First-principles data

## Ta2GaC MAX phase (P63/mmc), +2.4% uniaxial strain along [1-100]
HSE results
cell volume per atom: 14.3 Å³ per atom

## AuBS2 (I-42d)
r2SCAN+D3(BJ) results
cell volume per atom: 15.8 Å³ per atom

## Sn3Ge3Si4 (R3m)
PET-OMat-S (machine-learned potential) results
cell volume per atom: 25.8 Å³ per atom

## Mo3Co (No. 12)
EAM (force field) results
cell volume per atom: 15.0 Å³ per atom

## Cu2InLaO4 (No. 164)
r²SCAN results
cell volume per atom: 16.1 Å³ per atom

## Al5AuLa (No. 123)
DFT-LDA results
cell volume per atom: 19.4 Å³ per atom

## AlB (No. 166)
DFT-LDA results
cell volume per atom: 10.3 Å³ per atom

## ZnO (No. 216)
GGA-PBEsol results
cell volume per atom: 11.8 Å³ per atom
measured: ZnO (P63mc): volume = 11.90 Å³/atom (298 K, diffraction)